Q: What does DFT (PBEsol) give for the (001) surface of diamond cubic Si (Fd-3m) (21.7 Å film, hydrogen-capped)?
A: The valence band maximum below the vacuum level is 4.76 eV.

Q: What does DFT (PBE) give for a (110) slab of body-centered cubic Au (6.9 Å film)?
A: The WF is 5.17 eV.
In the lab, Au (fcc, Fm-3m) shows a work function of 5.37 eV ((110) face).

Task: estimate the rev-vdW-DF2 result for a sheet of SnGePI (#31) (2 layers).
Answer: electron affinity (EA) 4.39 eV

Task: estimate the PBE0@PBE result for a (110) slab of tetragonal SiS2 (#122) (13.3 Å film).
Answer: electron affinity (EA) 3.65 eV

Task: estimate the DFT (PBEsol) result for MgScAg2 (#123) (remark: doubtful: it includes the strain energy of another functional's geometry).
Answer: enthalpy of mixing ΔH_mix from the Pm-3m end members ScAg and MgAg 45.49 meV per atom

Q: What does DFT (PBE) give for NaLi2Cu3Cl6 (P31m)?
A: The electron effective mass m* is 0.35 m_0.

Task: estimate the r2SCAN meta-GGA result for the (010) surface of GaAl3As4 (Cm) (9.9 Å film) (remark: doubtful: it includes the strain energy of another functional's geometry).
Answer: surface energy per unit area 0.75 J/m2

Task: estimate the DFT (PBE) result for the (010) surface of Sc3InN4 (C2/m) (4.8 Å film) (remark: doubtful: it includes the strain energy of another functional's geometry).
Answer: surface energy per unit area 2.53 J/m2

Task: estimate the DFT (PBE) result for N substituting for O (site 6 of 6) in TaNbO5 (P2/m) (10% N) (remark: doubtful: the moment doesn't fit the electron count, so bands are partly filled on this k-mesh).
Answer: total magnetic moment per cell 0.714 μ_B and largest local magnetic moment (spin contribution) 0.357 μ_B

Task: estimate the DFT (PBEsol) result for the (11-20) surface of ZrNbN2 (P-6m2) (9.1 Å film).
Answer: mean nearest-neighbor separation 2.133 Å, vertical distance between the film's topmost and bottommost nuclei 7.655 Å and shortest interatomic distance d_min 2.018 Å

Q: What does DFT (PBE) give for a (100) film of NiSb2 (about 10 Å thick, with Pb for the outermost Sb)?
A: The electronic DOS in a window of about ±0.2 eV centered on the Fermi energy is 0.639 states/eV per atom.

Q: What does MACE-MPA-0+D3(BJ) (machine-learned potential) give for CaSbAsO6 (#149)?
A: The polycrystalline transverse sound velocity is 3.563 km s⁻¹ and the θD from elastic constants is 508.1 K.